## Li4V3OF11 (P1)
r²SCAN+U results
calculated Eg: 1.6 eV

## Ba3CoO5 (P4/ncc)
hybrid DFT (HSE06) results
frequency ω of the mode with the highest IR intensity at the HSE06 level: 643 cm-1
integrated molar absorption coefficient of the strongest IR line at the HSE06 level: 1335 km/mol per formula unit
HSE06 total integrated infrared absorption intensity per unit volume: 37.92 km/mol per Å³
HSE06 IR intensity ratio I_max/ΣI: 23 %
frequency of the highest optical mode at Γ calculated with the HSE06 hybrid functional, neglecting LO–TO splitting: 734 cm-1

## Tm4Mo4O11 (Pbam)
r²SCANh results
remark: 4f moments left out
net magnetic moment μ: 0.0 μ_B/atom

## YTaGe (P4/nmm)
DFT (r2SCAN) results
mean atomic volume: 21 Å³/atom

## HoTl (111) surface (Pm-3m)
DFT (r2SCAN) results
γ_surf: 0.9 J m⁻²

## In4SbP3 (010) surface (Amm2)
r²SCAN+rVV10 results
γ_surf: 0.7 J m⁻²

## HgCd2S3 (Cc), temperature: 300, bands: hse06, carriers: electrons, doping: 18
r²SCAN's bands fitted to HSE06's (without spin-orbit coupling) results
HSE06 bandgap used in the calculation: 1.49 eV

## orthorhombic NaTaO3 (Pnma)
Boltzmann equation in r²SCAN results
proportion of κL due to wave-like phonon tunnelling at 300 K (Boltzmann equation, r2SCAN): 17.21 %
κL,max/κL,min at 300 K (r2SCAN, BTE): 1.09
r2SCAN phonon thermal conductivity κph in the direction of poorest heat conduction at 300 K: 4.28 W m-1 K-1
mean phonon Γ/ω at 300 K (r2SCAN BTE): 3.27 %
average κL at 300 K (BTE, r2SCAN): 4.52 W m-1 K-1

## distorted infinite-layer CaFeO2
hybrid DFT (HSE06) results
κ-weighted median phonon MFP (HSE06, BTE, 300 K): 27.0 nm
relative contribution of four-phonon processes to the scattering of heat-carrying modes at 300 K, from the Boltzmann transport equation with HSE06: 5.5 %

## Li2Sn2Se3 (R-3m), temperature: 600, bands: hse06, carriers: electrons, doping: 19
AMSET without the carriers' screening of phonons (r²SCAN's bands fitted to HSE06's, with spin-orbit coupling) results
thermoelectric power from AMSET for 10¹⁹ electrons/cm³ at 600 K: -214 μV K⁻¹
peak n-type thermoelectric power factor S²σ at 600 K from AMSET: 7.7 μW/(cm K²)
maximum n-type power factor along the best axis at 600 K (AMSET): 6.3 μW/(cm K²)
AMSET peak σS² along the most favourable axis divided by σS² along the least favourable axis at equal n-type doping and 600 K: 3.9
ZT at optimal n-type doping (T = 600 K, assumed κL): 0.21

## Cu2SiSe3 (Cc)
DFT (r2SCAN) results
mean atomic volume: 21 Å³/atom

## cubic double perovskite Ba2MgReO6
DFT (r2SCAN) results
mean atomic volume: 13 Å³/atom
observed: volume = 13.21 Å³/atom (diffraction)

## La4GeTe3 (Cmmm)
r²SCAN+rVV10 results
mean atomic volume: 33 Å³/atom

## Ba4SrO5 (I4/m)
hybrid DFT (HSE06) results
net magnetic moment μ: 0.0 μ_B/atom

## Ag2HgSnTe3S (Cm), (110) surface
r²SCAN+rVV10 results
γ_surf: 0.4 J m⁻²

## MnAl2O4 (Imma)
DFT (r2SCAN) results
bulk elastic modulus: 208 GPa
observed: MnAl2O4 (Fd-3m): bulk modulus = 200 GPa (single crystal, Brillouin scattering)